{"formula": "hexagonal delafossite CuScO₂", "xc": "PBEsol", "remark": "doubtful", "mh* (harmonic average over directions) [mₑ]": 2.003}
{"formula": "BiSb₃Se₆", "case": "atomically thin sheet, isotropic in-plane strain of +2.25%", "xc": "MS2", "ionization energy [eV]": 5.67}
{"formula": "Sn₄SSeTe₂", "case": "atomically thin sheet", "xc": "LDA", "remark": "doubtful", "electron affinity [eV]": 4.02}
{"formula": "TiNbS₄", "sg": "#65", "xc": "PBEsol", "D_calc [g/cc]": 3.848, "avg. NN distance rNN [Å]": 2.378, "unit-cell parameter a [Å]": 8.307, "lattice parameter b [Å]": 8.423, "unit-cell parameter c [Å]": 3.319, "minimum distance from Nb to any other atom [Å]": 2.404}
{"formula": "PbBr₂", "sg": "#166", "case": "relaxed from R-3m polymorph 2", "xc": "LDA", "E − E(R-3m, form 1) [meV/atom]": -1.35}
{"formula": "Sc₂AlInN₄", "sg": "#74", "case": "ordering with Imma symmetry, 46% of pairs unlike", "xc": "PET-MAD-S 1.6 (machine-learned potential)", "ΔEf [eV atom⁻¹]": -1.38}
{"formula": "ZrTa₃C₄", "sg": "#166", "xc": "SevenNet-l3i5 (machine-learned potential)", "ΔEf [eV atom⁻¹]": -0.72}
{"formula": "LuNbP₂I₂", "sg": "#6", "case": "(100)-plane biaxial strain: +3%", "xc": "MACE-MPA-0+D3(BJ) (machine-learned potential)", "elastic strain energy [meV/atom]": 12.76, "average in-plane normal stress (+ tensile, − compressive) [GPa]": 2.405}
{"formula": "HfWTi₂O₈", "sg": "#44", "xc": "PBEsol", "magnetic moment [μ_B/atom]": 0.13}
{"formula": "CdS", "sg": "#225", "case": "at the lattice parameters of MnS", "xc": "PBE", "Poisson's ratio (Voigt–Reuss–Hill average)": 0.347, "longitudinal sound velocity vl (polycrystalline) [km/s]": 5.753, "polycrystalline shear wave velocity [km/s]": 2.784, "elastic Debye temperature θD [K]": 358.9, "observed": "unstrained CdS (P63mc): Poisson's ratio = 0.364 (isotropic average of measured elastic constants), Debye temperature = 219 K; unstrained CdS (hexagonal, point group 6mm, P63mc): transverse speed of sound = 1800 m/s (single crystal, shear mode); unstrained CdS (wurtzite, P63mc): longitudinal speed of sound = 4.24 km/s"}
{"formula": "Co2Pd3As", "sg": "C2/m", "xc": "PBE", "largest local magnetic moment (spin contribution) [μB]": 1.550}
{"formula": "MgCuZnO₃", "sg": "#156", "xc": "MACE-MPA-0 (machine-learned potential)", "ΔEf [eV atom⁻¹]": -1.60}
{"formula": "BC₂N", "sg": "#17", "case": "+2% axial strain along [001] at fixed cross-section", "xc": "PBEsol", "elastic strain energy [meV/atom]": 6.064, "uniaxial stress (tension positive) [GPa]": 17.06}
{"formula": "HfSTe", "case": "atomically thin sheet, isotropic in-plane strain of +2.4%", "xc": "PBEsol", "electron affinity [eV]": 4.66}
{"formula": "SrZrN₂", "sg": "#166", "case": "(0001)-plane biaxial strain: -0.8%", "xc": "LDA", "strain perpendicular to the (0001) plane [%]": 0.368}
{"formula": "CaF2-type PtAl₂", "xc": "PBE", "mean density of states in a window of roughly ±0.2 eV centred on EF [states/eV per atom]": 0.397, "average Fermi velocity [10⁵ m/s]": 9.954}
{"formula": "antifluorite Na₂Se", "sg": "#225", "case": "+1% [001] uniaxial strain", "xc": "PBE", "elastic strain energy [meV/atom]": 0.144, "uniaxial stress (tension positive) [GPa]": 0.380}
{"formula": "HfZrSnSiO₈", "sg": "#47", "case": "shear strain of +4.5% between the [010] and [100] directions", "xc": "HSE06@PBE", "theoretical minimum direct band gap [eV]": 3.639}
{"formula": "Si5C4Ge", "sg": "Cm", "case": "+0.5% uniaxial strain along [100]", "xc": "PBE", "mean density of states in a window of roughly ±0.2 eV centred on EF [states/eV per atom]": 0.098, "elastic strain energy [meV/atom]": 0.339, "uniaxial stress (tension positive) [GPa]": 1.718}
{"formula": "Cs₂RbBiF₆", "sg": "#225", "xc": "PBEsol", "theoretical minimum direct band gap [eV]": 4.820}
{"formula": "MgAl₂O₄", "sg": "#160", "case": "(0001)-plane biaxial strain: -0.5%", "xc": "PET-MAD-S 1.6 (machine-learned potential)", "elastic strain energy [meV/atom]": 0.659, "average in-plane normal stress (+ tensile, − compressive) [GPa]": -2.264}
{"formula": "LiCrAsI", "sg": "P3m1", "xc": "revPBE", "frequency of the lowest Γ-point optical mode (negative values denote imaginary frequencies) [1/cm]": 79.80}
{"formula": "CdCoO₃", "sg": "#123", "case": "starting from the P4/mbm structure", "xc": "LAK", "remark": "doubtful: it includes the strain energy of another functional's geometry", "relative energy E_rel (reference: P4/mmm structure) [meV/atom]": 0.44}
{"formula": "Bi₅SbTe₆", "sg": "#156", "case": "(0001)-plane biaxial strain: -1.5%", "xc": "PBE+D3(BJ)", "unit-cell parameter a [Å]": 4.335, "unit-cell parameter c [Å]": 24.16, "D_calc [g/cc]": 8.162, "avg. NN distance rNN [Å]": 3.072, "shortest Bi nearest-neighbour distance [Å]": 3.044, "maximum distance from Bi to its first-shell neighbors [Å]": 3.238}
{"formula": "PbZnSe₂", "sg": "#166", "case": "(0001)-plane biaxial strain: -1.2%", "xc": "revPBE+D3(BJ)", "remark": "without LO-TO splitting", "highest-frequency Γ mode without LO–TO splitting [1/cm]": 171}
{"formula": "Cd₂MoC₂", "sg": "#44", "xc": "PBE", "mean density of states in a window of roughly ±0.2 eV centred on EF [states/eV per atom]": 0.267}
{"formula": "Bi4SeTe5", "sg": "Cm", "xc": "PBE+D3(BJ)", "remark": "doubtful", "mean density of states in a window of roughly ±0.2 eV centred on EF [states/eV per atom]": 0.042}
{"formula": "La₂VFeO₆", "sg": "#14", "xc": "r²SCAN", "largest local magnetic moment (spin contribution) [μB]": 4.020}
{"formula": "Pb₄Zn₂Se₄TeS", "sg": "#38", "xc": "MACE-MPA-0 (machine-learned potential)", "ΔEf [eV atom⁻¹]": -0.41}
{"formula": "Pb₂ScNbO₆", "sg": "#123", "xc": "LDA", "theoretical minimum direct band gap [eV]": 1.420, "observed": "Pb2ScNbO6 (alloy, Pm-3m): band gap = 3.2 eV (optical absorption edge)"}
{"formula": "VSn₃S₈", "case": "atomically thin sheet, isotropic in-plane strain of +3%", "xc": "PBEsol", "remark": "doubtful: the cells may be in different spin or electronic states, so their differences needn't come from the stated change", "work function Φ [eV]": 6.20}
{"formula": "tetragonal BaTiO3", "sg": "P4mm", "case": "+2.4% biaxial strain in the (100) plane, other dimensions held", "xc": "PBE", "remark": "doubtful: it includes the strain energy of another functional's geometry", "elastic strain energy [meV/atom]": -9.527}